CNb₄S₃ in P3m1 by PBE (remark: doubtful: it includes the strain energy of another functional's geometry) => ΔEf -0.79 eV/atom
MgO₆Sn₅ in P4mm by r2SCAN+rVV10 => reciprocal of the direction-averaged inverse hole effective mass 1.235 m_0
Mo3Re7 in P3m1 by PBEsol => lattice constant a 2.752 Å, cell parameter along the c axis 22.68 Å, ρ_calc 17.77 g/cm3, average nearest-neighbour interatomic distance 2.716 Å, shortest Mo nearest-neighbour distance 2.752 Å, maximum first-shell Mo–neighbour separation r_max 2.896 Å
Gd3CeO4 in Amm2, at 10 GPa by SevenNet-0 (machine-learned potential) => average volume per atom 17.7 Å³/atom
Cs₂F₆NiTl in Fm3̄m, P = 15 GPa by r2SCAN => net spin moment 0.11 μB/atom
ZrVP2Cl2, sheet, on the lattice of ZrVAs2Cl2 by LDA => net spin moment 0.15 μB/atom
GaHg₂ in P6̄2m by r2SCAN+rVV10 => calculated Eg 0.00 eV
Ga₂InO₆Sc in R3, (0001) biaxial strain, ε∥ = +2.4%, ε⊥ = 0 by PBE (remark: without LO-TO splitting) => highest phonon wavenumber at q = 0 (without LO–TO splitting) 573 cm^-1
cubic BAs in F-43m, -0.5% biaxial strain in the (001) plane by GFN1-xTB (tight binding) => average volume per atom 13.0 Å³/atom; vs experimental value: unstrained BAs (F-43m): volume 13.63 Å³/atom (diffraction)
O₄TiV in Pc, +3% (010) biaxial strain by r2SCAN => D(E) averaged from about 0.4 eV below to about 0.4 eV above EF 0.264 states/eV per atom, largest local magnetic moment (spin contribution) 1.046 μB
LaNbSi₂ in Pmn2₁ by PBE => ρ_calc 6.017 g/cm3, average nearest-neighbour interatomic distance 2.639 Å, lattice constant a 3.823 Å, unit cell dimension b 7.697 Å, cell parameter along the c axis 5.402 Å, mean distance d_avg of the 7 nearest atoms from the La site 3.114 Å
BaHfNbO₆Sr in F4̄3m by PBEsol => D(E) averaged from about 0.2 eV below to about 0.2 eV above EF 0.216 states/eV per atom
Hf₃Si₈Ta in C222 by r2SCAN => D(E) averaged from about 0.4 eV below to about 0.4 eV above EF 0.225 states/eV per atom
h-BN by r2SCAN+rVV10 => total energy with respect to the P6̄m2 structure 2.74 meV atom⁻¹
CuAu-ordered AlGaN₂ in P4̄m2, -1.5% uniaxial deformation along [001] by PBE => lattice constant a 3.185 Å, cell parameter along the c axis 4.395 Å, ρ_calc 4.646 g/cm3, average nearest-neighbour interatomic distance 1.920 Å, shortest Ga nearest-neighbour distance 1.966 Å, maximum first-shell Ga–neighbour separation r_max 1.966 Å
B₂C₃O₃Zn₆ in Pmm2 by PBE => maximum first-shell C–neighbour separation r_max 2.273 Å
Co₂NiRuSi₈ in C2/m, +1% (100) biaxial strain by PBEsol => average volume per atom 13.3 Å³/atom
BiPb in C2/m, ε = +1% along [100], all other strain components zero by PBE => D(E) averaged from about 0.2 eV below to about 0.2 eV above EF 0.551 states/eV per atom, strain energy Es 0.473 meV atom⁻¹, uniaxial tensile stress (negative in compression) 0.400 GPa
CoFe in R3̄m by r2SCAN+rVV10 => D(E) averaged from about 0.4 eV below to about 0.4 eV above EF 0.745 states/eV per atom, spin polarisation in the vicinity of the Fermi level -66.65 %, largest local magnetic moment (spin contribution) 2.917 μB; vs experimental value: CoFe (Pm-3m): ordered moment 2.9 μB (for Fe)
MnPdSb in I4̄m2 by WC (remark: not the ground state) => D(E) averaged from about 0.4 eV below to about 0.4 eV above EF 0.438 states/eV per atom, largest local magnetic moment (spin contribution) 4.203 μB; vs experimental value: MnPdSb (half-Heusler, F-43m): ordered moment 3.95 μB (for Mn, spin moment only, XMCD sum rules)
IrNiPt₂Si₄ in Pm, +1.5% (100) biaxial strain by MACE-MPA-0 (machine-learned potential) => strain energy Es 5.969 meV atom⁻¹, average in-plane stress (tensile positive) 4.359 GPa
Ni by PBE+D2 => net spin moment 0.66 μB/atom; vs experimental value: saturation moment per atom 0.6 μB (bulk)
high quartz (O₂Si), +1% (112̄0) biaxial strain by r2SCAN+D4 => calculated Eg 6.23 eV; vs experimental value: unstrained O2Si (phase not stated): band gap 9.0 eV (indirect)
AlLu₂O₆Sc in P4/mmm by PBE => reciprocal of the direction-averaged inverse hole effective mass 0.684 m_0